Simulation summary

## Zr2Ti3Si4 (P2_1/c)
r2SCAN meta-GGA results
formation energy from the elements: -0.96 eV per atom

## RuAsTe (P2_1)
DD-RSH-CAM results
calculated band gap: 1.30 eV

## MnCo2Pb (Fm-3m)
r2SCAN+SOC results
DOS within ~0.2 eV of EF: 0.661 states/eV per atom
maximum spin magnetic moment on a single atom: 3.598 Bohr magnetons
maximum absolute m_orb over all atomic sites: 0.041 Bohr magnetons

## Hf5TaAg2 (P-4m2), uniaxial [001] strain of +2.4%
r2SCAN meta-GGA results
average lateral strain: -0.512 %

## MoMnNi2 (I4/mmm)
GGA-PBEsol results
DOS within ~0.2 eV of EF: 0.838 states/eV per atom
Fermi velocity averaged over the Fermi surface: 3.016 10⁵ m/s
spin polarization P close to the Fermi level: -19.14 %
polycrystalline shear modulus in the Voigt-Reuss-Hill approximation: 106.3 GPa
Hill-averaged Young's modulus: 277.4 GPa
elastic stiffness constant C11: 298.4 GPa

## Ag2CuNTe4 (P-42_1m)
MACE-MPA-0 (machine-learned potential) results
remark: doubtful: it relaxed to a cell whose proportions differ from the given one's by over 8%
largest normal-mode wavenumber at the simulation cell's Brillouin-zone center: 385.9 1/cm
relative energy E_rel (reference: I-4 ordering): -10.09 meV per atom

## Sn8TeSe7 (Cm)
r2SCAN+rVV10 results
mh* (harmonic average over directions): 0.374 m_0

## chalcopyrite zinc silicon diarsenide (I-42d), biaxially strained by -3.6% in the (110) plane
HSE06 hybrid DFT results
lattice parameter along the a axis: 5.593 Å
cell parameter along the c axis: 10.53 Å
volumetric mass density: 4.915 g/cm^3
mean NN distance: 2.336 Å
minimum first-shell distance around Zn: 2.404 Å
distance from Zn to its farthest first-shell neighbor: 2.450 Å
experiment: unstrained ZnSiAs2 (chalcopyrite, I-42d): a = 5.606, c = 10.886 Å (298 K), density 4.7 g/cm³

## C14H12N2S4 (P-1), at a pressure of 8 GPa
rVV10 results
lattice parameter along the a axis: 3.624 Å
lattice parameter b: 8.298 Å
cell parameter along the c axis: 9.823 Å
volumetric mass density: 1.995 g/cm^3
mean NN distance: 1.199 Å
minimum first-shell distance around C: 1.081 Å

## ZrTeSe4 (C2/m)
r2SCAN+D3(BJ) results
mh* (harmonic average over directions): 0.177 m_0

## Mg2Mn2S3Se (Cm)
SevenNet-0+D3(BJ) (machine-learned potential) results
polycrystalline shear modulus in the Voigt-Reuss-Hill approximation: 16.00 GPa
Hill-averaged Young's modulus: 43.68 GPa
isotropic Poisson ratio (VRH): 0.365
longitudinal wave velocity of the polycrystalline aggregate: 4.944 km/s
transverse wave speed cT in a polycrystalline solid: 2.279 km/s
Debye temperature from elastic wave velocities: 270.9 K

## IrCuAl (Imma)
PET-OMAD-S (machine-learned potential) results
polycrystalline shear modulus in the Voigt-Reuss-Hill approximation: 76.20 GPa
Hill-averaged Young's modulus: 202.9 GPa
isotropic Poisson ratio (VRH): 0.331
longitudinal wave velocity of the polycrystalline aggregate: 4.979 km/s
transverse wave speed cT in a polycrystalline solid: 2.502 km/s
Debye temperature from elastic wave velocities: 356.6 K

## C3H12AlN (R3m)
HSE06+D3 results
remark: doubtful
mh* (harmonic average over directions): 3.604 m_0

## CrSCl (chromium thiochloride) (P3m1), at a pressure of 2 GPa
rev-vdW-DF2 results
lattice parameter along the a axis: 3.381 Å
cell parameter along the c axis: 5.546 Å
volumetric mass density: 3.614 g/cm^3
mean NN distance: 2.359 Å
minimum first-shell distance around Cr: 2.309 Å
distance from Cr to its farthest first-shell neighbor: 2.458 Å

## FeSi2 (Cmce), at 4 GPa
HSE06 hybrid DFT results
volume: 11.8 Å^3/atom
experiment: FeSi2 (Cmce) at ambient pressure: volume 12.54 Å³/atom (diffraction)

## C14H30Cl2N4O8 (P1), at a pressure of 4 GPa
rVV10 results
lowest zone-centre optic mode frequency (negative when imaginary): 44.10 1/cm